formula	space group	theory	E_f [eV atom⁻¹]	experimental value
Ru2I3Cl3	Pm	r2SCAN+rVV10	-0.5	-
RbHgMnBr5	C2/c	r2SCAN+U+rVV10	-1.1	-
ZrTi2ZnN	P4/mmm	r2SCAN	-1.0	-
Ca4BiI5	C2/m	r2SCAN+rVV10	-1.7	-
La2Ni3In5	Cmc21	r2SCAN	-0.4	-
ZrCuAs2	P4/nmm	r2SCAN	-0.7	-
Zn2Mn(AsO4)2	P-1	r2SCAN+U	-1.7	-
Sr2Rh4GeBi3	P-4m2	r2SCAN	-0.5	-
Tl3La2CeSe6	C2/m	r2SCAN+rVV10	-1.6	-
coronene (C24H12)	-	r2SCAN+rVV10	0.0	formation enthalpy = 146.5 kJ/mol (298.15 K, micro-combustion calorimetry)
Ni9IrPt2	P4/mmm	r2SCAN	-0.1	-
Rb4Ac3PuS8	R-3m	r2SCAN+rVV10	-2.1	-